Computed values

Zr2Al3 (space group Fdd2) by r2SCAN+rVV10 (remark: doubtful: it includes the strain energy of another functional's geometry) -> formation energy per atom -0.6 eV atom⁻¹ [observed: formation enthalpy -298 kJ/mol, or -0.6177 eV/atom (orthorhombic Al3Zr2 type (oF40), 298 K, solution calorimetry in liquid Al)]
TiMoAl2(100) surface (space group Imm2), 12.2 Å thick layer by WC (remark: doubtful: it includes the strain energy of another functional's geometry) -> specific surface energy 2.3 J/m2
Tb2O2Te(101) surface (space group I4/mmm), 3.7 Å thick layer by HSE06 -> largest atomic spin magnetic moment 5.846 Bohr magnetons
Bi3AsS3(010) surface (space group P21/m), 10.3 Å thick layer by HISS (remark: doubtful: it includes the strain energy of another functional's geometry) -> specific surface energy 0.5 J/m2